| Formula | Symmetry | Case | Theory | Remark | Result | expt. |
|---|---|---|---|---|---|---|
| TiS3 | P21/m, No. 11 | (001) biaxial strain, ε_∥ = +0.75% | PBE+D3(BJ) | - | lattice constant a 4.934 Å; unit-cell parameter b 3.400 Å; lattice parameter c 8.631 Å | TiS3 (P21/m): a = 4.968, b = 3.401, c = 8.81 Å (295 K, powder X-ray diffraction, on the paper's own axes) |
| Ga5InN6 | P1, No. 1 | neutral V(Ga) center (site 2 of 5), 24 atoms per supercell, pure elements as reference | GGA-PBEsol | doubtful: it relaxed to a cell whose proportions differ from the given one's by over 8% | energy of formation 7.6 eV | - |
| NbW2C2N | P3m1 | neutral C interstitial, 24-atom cell | GGA-PBEsol | - | DOS within ~0.4 eV of E_F 0.225 states/eV per atom | - |
| HfZrS4 | C2/m | sheet, 2 layers | rev-vdW-DF2 | - | ionization potential 6.5 eV | - |